Computed values

Q: What does r²SCAN give for a manganese-for-niobium substitution in NbNiSi in F-43m (1/8 substitution) (remark: doubtful: it includes the strain energy of another functional's geometry)?
A: The substitution energy is -0.8 eV.

Task: estimate the GGA-PBEsol result for RuNiSi2 in P2_1.
Answer: lattice parameter a 4.566 Å, lattice parameter b 4.609 Å, cell parameter along the c axis 4.566 Å, theoretical density 7.463 g/cm³, average nearest-neighbor distance ⟨d_NN⟩ 2.371 Å and lattice angle β of the conventional cell 90.05 °

Task: estimate the PBE+D3(BJ) result for Cs2Pb2BrCl5 in I4/mmm.
Answer: average electron effective mass 0.25 m₀

Q: What does GGA-PBEsol give for WMoO6 in Cmm2 (remark: doubtful)?
A: The average electron effective mass is 0.42 m₀.

Task: estimate the GGA-PBE result for neutral hydrogen at an interstitial site in TaNbC2 in P3m1 (36-atom supercell, elemental reference states).
Answer: energy of formation 1.1 eV

Q: What does PBE+D4 give for neutral arsenic on the aluminum site (site 2 of 2) in Al2BAs3 in P3m1 (24-atom supercell, elemental reference states) (remark: doubtful: it includes the strain energy of another functional's geometry)?
A: The energy of formation is 2.2 eV.

Task: estimate the GGA-PBEsol result for Y3ScIn4Al4N12 in P3m1.
Answer: bulk modulus B 194 GPa

Q: What does GGA-PBE give for the (110) surface of TiCoCu2 in Pmmm (6.5 Å film)?
A: The net magnetization is 0.2 μB per atom.

Task: estimate the PBE+D3(BJ) result for MoSSe in P63mc.
Answer: calculated largest energy gap near the Fermi level 0.671 eV and calculated HOMO-LUMO gap 0.671 eV
When MoSSe (Janus 1H monolayer, P3m1) is measured, the optical gap is 1.75 eV (monolayer, 77 K, photoluminescence).

Task: estimate the GGA-PBE result for SiGe5N8 in R-3m (remark: doubtful: it includes the strain energy of another functional's geometry).
Answer: formation energy referenced to the Fd-3m phases of Si3N4 and Ge3N4 1.696 meV per atom

Task: estimate the SevenNet-0 (machine-learned potential) result for the (110) facet of BeFeCoSi in F-43m (slab thickness = 9.4 Å).
Answer: surface energy γ 1.9 J/m²

Q: What does GGA-PBEsol give for GeSiC in P3m1?
A: The average volume per atom is 14 Å³ per atom.

Q: What does PET-OMat-S (machine-learned potential) give for Fe2Co6PdPtNi6 in I-42m?
A: The average volume per atom is 12 Å³ per atom.

Task: estimate the HSE06@PBE result for a sheet of Ga2TeSe in P3m1 (2 layers).
Answer: calculated E_g^dir 1.672 eV
In the lab, GaTe0.5Se0.5 (alloy, monoclinic, C2/m) shows a band gap of 1.8 eV (nanostructure, photoluminescence).

Q: What does GGA-PBE give for the (100) surface of Ru2CSi in P21 (8.8 Å film) (remark: doubtful: it includes the strain energy of another functional's geometry)?
A: The surface energy γ is 1.9 J/m².

Q: What does GGA-PBE give for the (001) facet of SiGe in Pmma (H-passivated thin film, t = 22.4 Å)?
A: The excess energy per unit surface area vs. the bulk and free H2 molecules is 0.685 J/m².

Q: What does HSE06@PBE give for the (11-20) surface of GaAlN2 in P3m1 (7.9 Å film)?
A: The VBM depth below vacuum is 6.6 eV.

Q: What does LDA give for a sheet of Bi2Sb2SeTe5 in Pm (number of layers: 1)?
A: The electron affinity χ is 4.6 eV.

Q: What does PET-OMat-S (machine-learned potential) give for Mn2CoNi in P4/mmm (remark: without LO-TO splitting)?
A: The maximum zone-center phonon frequency (no LO-TO splitting) is 264 1/cm.

Q: What does GGA-PBEsol give for the (001) facet of m-ZrO2 (slab thickness = 7.8 Å)?
A: The surface energy γ is 1.4 J/m².
In the lab, ZrO2 (monoclinic, P21/c) shows a mean surface energy of 1.9 J/m² (surface enthalpy, derived from calorimetric data).

Task: estimate the GGA-PBE result for the (010) surface of CeLaAl2Si2 in Imm2 (8.5 Å film).
Answer: largest single-site spin moment (m_max) 0.855 Bohr magnetons

Task: estimate the GGA-PBEsol result for a neutral Rb vacancy (12-fold site) in Rb3TaO8 in I-42m (24-atom cell).
Answer: total spin magnetic moment of the cell 1 Bohr magnetons and largest single-site spin moment (m_max) 0.127 Bohr magnetons

Task: estimate the GGA-PBE result for a neutral oxygen-site vacancy (site 6 of 7) in Cd2Zn5O7 in R3m (42-atom supercell, elemental reference states).
Answer: energy of formation 3.2 eV

Q: What does GGA-PBE give for the (010) facet of SnSiO4 in Cmmm (slab thickness = 16.1 Å)?
A: The VBM depth below vacuum is 7.1 eV.